First-principles data

At the SCAN level, zincblende beryllium telluride shows an elastic stiffness constant C33 of 101 GPa, an elastic stiffness constant C44 of 52.7 GPa and an elastic stiffness constant C66 of 52.7 GPa.
At the PBE0 level, MgCs2Ge3Se8 in #19 shows a ΔE_f of -0.84 eV per atom.
At the SCAN level, molybdite (molybdenum trioxide) shows a ΔE_f of -2.06 eV per atom. When it is measured, the formation enthalpy is -180.3 kcal/mol (orthorhombic MoO3 type, 298 K).
According to SCAN, silver orthoperiodate in #167 has a V/N of 13.6 Å³/atom. Experimentally, Ag5IO6 (R-3c) has a volume of 13.63 Å³/atom (diffraction).
At the r2SCANh level, zincblende indium arsenide in #216 shows a zone-center transverse-optic mode frequency ω_TO of 214 cm-1. In the lab, it shows a zone-centre TO phonon of 218 cm⁻¹ (300 K, Raman).
According to revPBE+D3, TbMnO3 in Pnma (remark: 4f moments left out) has a spin moment of manganese of 3.04 Bohr magnetons. In experiments on it, the ordered moment is 3.9 μB (single crystal, for Mn, 15 K, neutron diffraction).
According to GGA-PBEsol, A15 V3Si in Pm-3n has a V/N of 12.6 Å³/atom. In the lab, it shows a volume of 13.24 Å³/atom (diffraction).
According to vdW-DF2, Cu2CsI3 in #63 has a lattice parameter a of 11.600 Å, a b-axis lattice constant of 13.979 Å and a unit cell dimension c of 5.865 Å. When Cu2CsI3 (Cmcm) is measured, a = 10.548, b = 13.172, c = 6.097 Å (diffraction, on the paper's own axes).